* cesium lead bromide (space group Cmcm), biaxial ε$_{∥}$ = +1.2%, (010) plane: DFT (r2SCAN) volume 39.0 Å3/atom [experiment: unstrained CsPbBr3 (Pnma): volume 39.83 Å³/atom (diffraction)]
* MgZnO$_{2}$ (space group P$\bar{3}$m1): PET-OMat-S+D3(BJ) (machine-learned potential) volume 9.7 Å3/atom
* HfTeCl$_{2}$ (space group R3m): rev-vdW-DF2 volume 22.5 Å3/atom
* PdPt$_{2}$Bi$_{2}$ (space group R$\bar{3}$m), biaxial ε$_{∥}$ = +2%, (0001) plane: hybrid DFT (HSE06) volume 21.6 Å3/atom
* Ni$_{3}$InC (space group Pm$\bar{3}$m): WC volume 11.2 Å3/atom
* monoclinic HfTiRuPtSb2 (space group Cc): DFT (r2SCAN) volume 20.2 Å3/atom
* zirconium germanate (space group Cmmm): MACE-MPA-0 (machine-learned potential) volume 11.5 Å3/atom [experiment: ZrGeO4 (I41/a): volume 10.41 Å³/atom (diffraction)]
* AgAuCdSiS$_{4}$ (space group I$\bar{4}$): DFT (r2SCAN) volume 22.1 Å3/atom
* Cu$_{2}$Al$_{2}$SeS$_{3}$ (space group C2), uniaxial [010] strain of -1%: PET-OMAD-S (machine-learned potential) volume 18.8 Å3/atom
* SnSiGe$_{2}$ (space group P3m1), pressure: 1.5 GPa: PBEsol+SOC volume 24.4 Å3/atom
* ZnLuGaSe2STe (space group P1): DFT (r2SCAN) volume 27.3 Å3/atom
* ZnInGa (space group P4/nmm): DFT (r2SCAN) volume 19.5 Å3/atom